DFT results

[SCAN] Fe3NiB4 (#31): density of states N(E) averaged over approximately E_F ± 0.4 eV = 0.581 states/eV per atom, electron spin polarization in an energy window around E_F = -28.73 %, maximum spin magnetic moment on a single atom = 1.692 Bohr magnetons
[PET-OMat-S (machine-learned potential)] Cd5S2Se2Te (#119): bulk modulus = 45 GPa
[DFT-PBE] AuAgZn6 (#166), external pressure of 5 GPa: lattice parameter a = 4.374 angstrom, lattice parameter c = 21.50 angstrom, volumetric mass density = 9.749 g cm⁻³, mean NN distance = 2.667 angstrom, minimum distance from Zn to its nearest neighbors = 2.656 angstrom, d_max from Zn to its first coordination shell = 3.121 angstrom
[DFT (LDA)] ZrSSe, sheet, on the lattice of SnSSe: E_vac − E_CBM = 5.37 eV
[optB88-vdW] ZrMoSe3Te (P3m1), -0.8% biaxial strain in the (0001) plane: calculated band gap = 0.00 eV
[MACE-MPA-0 (machine-learned potential)] PdNiGe (#156), ε_biax = +1.6% in the (0001) plane: elastic strain energy = 2.911 meV/atom, mean in-plane stress σ_∥ (positive = tensile) = 1.812 GPa
[MACE-MPA-0 (machine-learned potential)] YBaCuFeO5 (#99) (remark: doubtful: it relaxed to a cell whose proportions differ from the given one's by over 8%): mean atomic volume = 13.7 Å3/atom
[PBE+D4] Cu2NBr (#115): formation energy from the elements = 0.34 eV/atom
[MACE-MPA-0+D3(BJ) (machine-learned potential)] Hg3S2Se (#156): mean atomic volume = 27.3 Å3/atom
[PBE+D3(BJ)] NaInGeS4 (#173), external pressure of 8 GPa: calculated direct band gap = 1.442 eV
[HSE06@PBE] matlockite (PbFCl) (#129): calculated direct band gap = 4.527 eV [measured: band gap = 5.2 eV (single crystal, reflection spectroscopy)]
[PET-MAD-S 1.6 (machine-learned potential)] Na2CdPb (#216): longitudinal sound velocity v_l (polycrystalline) = 2.767 km/s, aggregate shear-wave velocity V_S = 1.543 km/s, Debye temperature from elastic constants = 175.2 K